First-principles data

GAM gives La₂Ni₂Au [Cmmm, No. 65] (-2.4% (001) biaxial strain) a D(E) averaged from about 0.2 eV below to about 0.2 eV above EF of 0.888 states/eV per atom, a strain-induced change in total energy of 7.612 meV per atom and an average in-plane stress (σxx + σyy)/2 (tensile > 0) of -1.790 GPa. HSE06 predicts that barium orthovanadate [R3̄m, No. 166] (-2% (0001) biaxial strain) has a calculated direct gap Eg,dir of 5.680 eV, a strain-induced change in total energy of 5.591 meV per atom and an average in-plane stress (σxx + σyy)/2 (tensile > 0) of -2.643 GPa. In experiments on unstrained Ba3V2O8 (rhombohedral, R-3m), the optical gap is 4.0 eV (fundamental absorption boundary, optical absorption). MACE-MPA-0 (machine-learned potential) gives Tl4MnSnF12 [R-3m] a lowest ω_opt(Γ) (< 0 if imaginary) of -39.01 cm^-1. r2SCAN predicts that K₂CdTiO₄ [I4̄, No. 82] (+3.38% [001]/[110] shear strain) has a me* of 0.69 m_0. PBEsol+DMFT gives Nb₃AlN₂ [P6₃/mmc, No. 194] a largest screened d-shell local moment in the paramagnetic phase of 0.105 Bohr magnetons, a largest instantaneous d-electron local moment of 1.694 Bohr magnetons and an effective mass enhancement of 1.100. HSE06 predicts that Ba₃Sn₂O₇ [Cmmm, No. 65] (-2.4% biaxial strain in (100), no Poisson relaxation) has a calculated direct gap Eg,dir of 3.845 eV. PBEsol predicts that LuFeC₂ [P4/nmm, No. 129] has a D(E) averaged from about 0.2 eV below to about 0.2 eV above EF of 0.482 states/eV per atom, a near-EF spin polarization of -41.27 %, a largest atomic spin magnetic moment of 0.848 Bohr magnetons, a magnetocrystalline anisotropy energy (positive for an easy axis) of -0.013 meV per atom, a magnetocrystalline anisotropy energy density (positive for an easy axis) of -0.195 MJ/m³ and an orbital magnetic moment of the most magnetic element of 0.020 Bohr magnetons. vdW-DF-cx gives PbHgZn2Se4 [P3m1] a harmonic mean of the directional hole effective masses of 0.693 m_0. HSE06 predicts that Na₂BePbP₂ [P3m1, No. 156] (-3% biaxial strain in (0001), no Poisson relaxation) has a mean nearest-neighbor separation of 2.549 Å, a smallest first-neighbour distance of lead of 2.584 Å and a distance from Pb to its farthest first-shell neighbor of 2.584 Å. PBEsol0 predicts that MgPb₂ZnS₄ [I4̄, No. 82] (remark: doubtful: the cell's symmetry or starting geometry may have kept it from a lower structure) has a calculated direct gap Eg,dir of 3.058 eV. PBEsol gives ordered Hf₀.₂₅Zr₀.₇₅Si₂ [Pm, No. 6] a volume per atom of 16.2 Å3/atom. rVV10 predicts that Sn₂H₇N₃O₂ [P1̄, No. 2] has a Voigt–Reuss–Hill shear modulus of 8.72 GPa, an isotropic Young's modulus in the Voigt–Reuss–Hill (VRH) scheme of 22.34 GPa and a ν_VRH of 0.281. HSE06+D3(BJ) gives C₂Cl₄N₃P [Cmcm, No. 63] (at 8 GPa) a lowest ω_opt(Γ) (< 0 if imaginary) of 42.76 cm^-1. TM gives MgSc₂Fe [P4/mmm, No. 123] (+2% biaxial strain in (001), no Poisson relaxation) (remark: doubtful) a Fermi velocity averaged over the Fermi surface of 3.161 10⁵ m/s. PBEsol predicts that Ag₂TlFeS₄ [I4̄, No. 82] has a formation energy from the elements of -0.16 eV atom⁻¹. r2SCAN predicts that Y2HgAl [P4/mmm] has a θD^el of 259.3 K. rVV10 predicts that C14H12N2S4 [P-1] (at 2 GPa) has a calculated direct gap Eg,dir of 0.681 eV. MACE-MPA-0 (machine-learned potential) predicts that Mg₃Pb₃Se₂Te₄ [P3m1, No. 156] has a formation energy from the elements of -0.66 eV atom⁻¹. HSE06+D3(BJ) gives PoSbBr [P3m1] a volume per atom of 31.6 Å3/atom. r²SCAN+rVV10 predicts that WNb₃S₇Te [Pm, No. 6] (+1.2% (001) biaxial strain) has a lattice parameter a of 5.858 Å, a unit-cell parameter b of 3.385 Å, a unit cell dimension c of 12.55 Å, a density ρ of 5.435 g/cm3, a mean nearest-neighbor separation of 2.477 Å and a smallest first-neighbour distance of tungsten of 2.402 Å. r2SCAN predicts that GaAl4N2P3 [R3m] (+1.6% biaxial strain in the (10-10) plane) has a strain-induced change in total energy of 5.616 meV per atom and an average in-plane stress (σxx + σyy)/2 (tensile > 0) of 3.484 GPa. GFN1-xTB (tight binding) gives B₆NAs₅ [Pmm2, No. 25] a calculated bandgap energy of 1.09 eV. r²SCAN+D3(BJ)-ATM gives C₁₂H₁₀Cl₂HgN₂O₄ [P1̄, No. 2] (at 1.5 GPa) a volume per atom of 10.3 Å3/atom. In the lab, C12H10Cl2HgN2O4 (P-1) at ambient pressure shows a volume of 11.63 Å³/atom (298 K, diffraction). r²SCAN+SOC predicts that Pb₄CdS₂Se₃ [R3̄m, No. 166] has a harmonic mean of the directional hole effective masses of 0.136 m_0.